DFT results

At the GGA-PBEsol level, a neutral Ge vacancy in GeSi2O6 (space group C2, No. 5) (36-atom cell) (remark: doubtful) shows a maximum atom-resolved spin moment of 0.739 μB. According to r2SCAN+D3(BJ), tolbachite (CuCl2) (space group C2/m) has a maximum atom-resolved spin moment of 0.577 μB. Measurements on it find an ordered moment of 0.5 μB (monoclinic layered, for Cu, 2 K, neutron powder diffraction). According to LAK, As2FeAlO6 (space group R3m, No. 160) has a maximum atom-resolved spin moment of 4.155 μB. At the GGA-PBEsol level, a neutral W vacancy in a sheet of WSeTe (36-atom cell) shows a maximum atom-resolved spin moment of 0.109 μB. At the r²SCAN level, N substituting for O (next to 2 Al and 2 Y) in YAlO3 (space group R32) (8.33% N) (remark: doubtful) shows a maximum atom-resolved spin moment of 0.530 μB. At the rev-vdW-DF2 level, a sheet of CrPCl (space group P3m1) (2 layers) shows a maximum atom-resolved spin moment of 2.352 μB. At the GGA-PBE level, NiAs-type chromium monotelluride(11-20) surface (4.0 Å film) shows a maximum atom-resolved spin moment of 4.367 μB. According to BLYP, a neutral Sc vacancy in InSc4N5 (space group I4/m, No. 87) (30-atom cell) has a maximum atom-resolved spin moment of 0.174 μB.